Calculated properties

compound, space group, theory, remark, net magnetization [Bohr magnetons per atom], expt.
MnNiBi2O6, "R3, #146", r2SCAN+U, -, 0.5, "MnNiBi2O6 (monoclinic rock-salt ordered double perovskite, C2): saturation moment per atom = 0.41 μB (ceramic, 5 K, SQUID magnetometry)"
PdRhLi2H, "P4/nmm, #129", r2SCAN, -, 0.0, -
Pb4PdRh, "I422, #97", r2SCAN, -, 0.0, -
Re2Cd2O9, "P1, #1", r2SCAN, -, 0.0, -
K2S5, "P2_12_12_1, #19", r2SCAN+rVV10, -, 0.0, -
BeLaSi, "P6_3/mmc, #194", r2SCAN, -, 0.2, -
Sn6CdBa4, "P-6m2, #187", PBE, -, 0.0, -
HfLi2Cl6, "C2/m, #12", r2SCAN+rVV10, -, 0.0, -
NbO2I, Ama2, vdW-DF-cx, -, 0.0, -
K7Cs2O3I3, "P4/mmm, #123", r2SCAN, -, 0.0, -
InSc2Li, "Fm-3m, #225", r2SCAN, the magnetic order is undecided, 0.2, -
VMgCuO4, "Cmcm, #63", r2SCAN, -, 0.0, -
AuTaS2, P-6m2, r2SCAN, -, 0.0, -
Nb3Si2, "P4/mbm, #127", r2SCAN, -, 0.0, -
CdThGe, "I4/mmm, #139", r2SCAN, -, 0.0, -
ordered Sr0.5Ca0.5SeS, "F222, #22", HSE06+D3, -, 0.0, -